MACE-MPA-0 (machine-learned potential) predicts that PdAg2ScIn2 (space group I4/mmm) (remark: doubtful: it relaxed to a cell whose proportions differ from the given one's by over 8%) has a cell volume per atom of 19.7 Å3/atom.

EAM (force field) gives NiPtFe2 (space group R-3m) a cell volume per atom of 12.0 Å3/atom.

SevenNet-0 (machine-learned potential) gives NiFe7 (space group P4/mmm) a cell volume per atom of 11.6 Å3/atom.

DFT-PBEsol gives Ta3Ru (space group P4/mmm) a cell volume per atom of 16.5 Å3/atom.

PET-OMAD-S+D3(BJ) (machine-learned potential) predicts that Ga5P2As3 (space group Imm2) has a cell volume per atom of 21.0 Å3/atom.

SevenNet-0 (machine-learned potential) gives SrCF (space group C2/m) a cell volume per atom of 18.4 Å3/atom.

DFT (LDA) gives Sc4As2PSe (space group P4/mmm) a cell volume per atom of 18.8 Å3/atom.

DFT-PBEsol gives ZnRu6V5 (space group Cmmm) a cell volume per atom of 13.1 Å3/atom.

DFT-r2SCAN predicts that GaNiFeNb (space group I-4m2) has a cell volume per atom of 12.9 Å3/atom.

MACE-MPA-0 (machine-learned potential) predicts that HfCa3Sr3O8 (space group C2/m) has a cell volume per atom of 16.3 Å3/atom.

DFT-PBEsol predicts that AlNiRu2TiSi (space group I4mm) has a cell volume per atom of 12.8 Å3/atom.

DFT-PBEsol gives Bi2Pd4Sr (space group P4_2/mnm) a cell volume per atom of 20.8 Å3/atom.

DFT-HSE06 predicts that NiCoLa2O5 (space group P-1) has a cell volume per atom of 12.9 Å3/atom.

DFT-r2SCAN gives NiNbSi2 (space group P4/nmm) (remark: doubtful) a cell volume per atom of 13.7 Å3/atom.

DFT-HSE06 predicts that Cd4S3Se (space group Cm) has a cell volume per atom of 26.4 Å3/atom.

DFT-PBEsol gives HgAg3Nb6 (space group Amm2) a cell volume per atom of 17.5 Å3/atom.

MACE-MPA-0 (machine-learned potential) gives Zn2CdMg2S5 (space group I-4m2) a cell volume per atom of 22.5 Å3/atom.

SevenNet-l3i5 (machine-learned potential) predicts that Mg3PtPd2 (space group P4/mmm) has a cell volume per atom of 16.1 Å3/atom.

DFT-r2SCAN gives CuCa2O3 (space group Immm) a cell volume per atom of 12.4 Å3/atom. Measurements on it find a volume of 12.56 Å³/atom (diffraction).

DFT-PBEsol predicts that ZnInGaSe2Te2 (space group C2) has a cell volume per atom of 28.3 Å3/atom.

DFT-PBEsol gives Mg6YLa (space group P4/mmm) a cell volume per atom of 24.8 Å3/atom.

rVV10 gives Sn2Ti2TaSe10 (space group C2/m) a cell volume per atom of 24.8 Å3/atom.

PET-OMat-S (machine-learned potential) predicts that Al8AuPd7 (space group Cm) has a cell volume per atom of 15.9 Å3/atom.

DFT-PBEsol predicts that InMg3O (space group Pm-3m) has a cell volume per atom of 16.5 Å3/atom.

DFT-PBEsol predicts that Sc4Ir2Si (space group R-3m) has a cell volume per atom of 18.4 Å3/atom.

DFT-r2SCAN predicts that NiAgCu2In2 (space group P3m1) has a cell volume per atom of 15.3 Å3/atom.

SevenNet-l3i5 (machine-learned potential) gives BiBa2KO (space group C2/m) a cell volume per atom of 32.2 Å3/atom.

AM05 gives Au3Rb2CsSb2 (space group C2/m) a cell volume per atom of 34.1 Å3/atom.

DFT-r2SCAN predicts that Sc3LaAs4Te4 (space group Pm) has a cell volume per atom of 24.2 Å3/atom.

DFT-PBEsol predicts that CuAu2Ag4 (space group Immm) has a cell volume per atom of 16.0 Å3/atom.

DFT-PBEsol predicts that KCs3S2 (space group P-4m2) has a cell volume per atom of 40.8 Å3/atom.

MACE-MPA-0 (machine-learned potential) gives MgAsTe2Br (space group C2/m) a cell volume per atom of 33.1 Å3/atom.